First-principles data

With PBEsol, we obtain for N₆Ti₂W₃Zr in P3m1, no. 156 a density of states within about 0.4 eV of the Fermi level of 0.390 states/eV per atom.
With PBEsol, we obtain for BaO₁₈W₆ in P6mm, no. 183 (-3% isotropic strain within the (0001) plane) a strain normal to the (0001) plane of 0.311 %.
Calculations on Ca2TiMnO6 in P4/mmm with SevenNet-l3i5 (machine-learned potential) (remark: not the ground state) yield a volume of 11.4 Å³ per atom.
With MACE-MPA-0 (machine-learned potential), we obtain for Hf₃O₁₀Zr₂ in I4/mmm, no. 139 (-1.5% isotropic strain within the (001) plane) a volume of 10.8 Å³ per atom.
With PET-OMat-S (machine-learned potential), we obtain for Na2MoO4 in Fd-3m (-1% uniaxial strain along [001]) an energy relative to the unstrained cell of 0.334 meV/atom and a uniaxial stress, positive in tension of -0.780 GPa.
Calculations on Ba₂O₆SnTi in P4/mmm, no. 123 (under biaxial strain of -3% in the (001) plane, other dimensions fixed) with TPSS yield a hole mass (harmonic mean over directions) of 1.317 m_e.
Calculations on K₂O₄W in C2/m, no. 12 (under biaxial strain of +1.6% in the (001) plane, other dimensions fixed) with PBEsol yield a calculated band gap of 4.51 eV.
Calculations on Tl2BiAsSnS6 in P3 with LDA yield a volume of 25.0 Å³ per atom.
Calculations on grattarolaite (Fe₃O₇P) (-2.4% isotropic strain within the (0001) plane) with LDA+U (remark: not the ground state) yield a largest spin moment on one atom of 4.299 μB. In experiments on unstrained Fe3O7P (rhombohedral, non-centrosymmetric, R3m), the ordered moment is 4.3 μB (powder, for Fe).
With SevenNet-0 (machine-learned potential), we obtain for HfO2 in Pca21 (-2% biaxial strain in the (001) plane) an energy relative to the unstrained cell of 12.51 meV/atom and a mean in-plane stress, positive in tension of -9.050 GPa.
With PBE+D3(BJ), we obtain for GaInS₂ in P6̄m2, no. 187 (-1% isotropic strain within the (0001) plane) a lattice constant a of 3.696 Å, a lattice constant c of 15.92 Å, a density of 4.385 g/cm³, a mean distance to the nearest neighbour of 2.436 Å, a shortest distance from In to its first shell of neighbours of 2.492 Å and a longest distance from In to its first shell of neighbours of 2.776 Å.
With PW91, we obtain for ThCr2Si2-type As₂BaRh₂ in I4/mmm, no. 139 (under uniaxial strain of +2% in the [100] direction) a volume of 22.0 Å³ per atom.
Calculations on CN₂Nb₂V in P6̄m2, no. 187 with r2SCAN yield a density of 7.408 g/cm³, a mean distance to the nearest neighbour of 2.164 Å, a lattice constant a of 2.924 Å, a lattice constant c of 8.377 Å and a mean distance from the V site to its 6 nearest neighbours of 2.114 Å.
With SCAN, we obtain for HNaO₅Sn₂ in Cm, no. 8 (lattice fixed to that of NaHZr₂O₅) a mean electron effective mass of 0.27 electron masses.
Calculations on Ge₄HfNb in F222, no. 22 with PBE+rVV10L (remark: doubtful: it includes the strain energy of another functional's geometry) yield a formation energy of -0.43 eV per atom.
With vdW-DF-C09, we obtain for Rb₂Se₃ in Cmc2₁, no. 36 (under uniaxial strain of -1.5% in the [010] direction) a calculated band gap of 0.54 eV.
Calculations on Fe₂NiPt in P3m1, no. 156 with PBEsol (remark: doubtful) yield a density of 12.25 g/cm³, a mean distance to the nearest neighbour of 2.519 Å, a lattice constant a of 2.610 Å, a lattice constant c of 8.399 Å and a mean distance from the Fe site to its 12 nearest neighbours of 2.587 Å.
With PBE0@PBE, we obtain for Al8P5As3 in Pm (on the lattice of Ga8P5As3) a calculated band gap of 3.05 eV.
With revPBE, we obtain for GeO₄Sn in I4̄, no. 82 (remark: doubtful) a hole mass (harmonic mean over directions) of 7.394 m_e.
Calculations on AgCuSn₂ in P3̄m1, no. 164 with PBE yield a formation energy of 0.00 eV per atom.
With PET-MAD-S 1.6 (machine-learned potential), we obtain for AuGa2 in Fm-3m a bulk modulus of 88 GPa.
With PBE, we obtain for HfO₃Pb in I4/m, no. 87 a density of 8.094 g/cm³, a mean distance to the nearest neighbour of 2.033 Å, a lattice constant a of 13.38 Å, a lattice constant c of 3.974 Å and a mean distance from the Hf site to its 4 nearest neighbours of 2.015 Å.
Calculations on GeSi₂Sn₂ in R3m, no. 160 (+1% isotropic strain within the (0001) plane) with PBEsol yield a strain normal to the (0001) plane of -0.451 %.
With EAM (force field), we obtain for Al₅CoCu₃ in P2/m, no. 10 (under an applied pressure of 4 GPa) a volume of 16.0 Å³ per atom.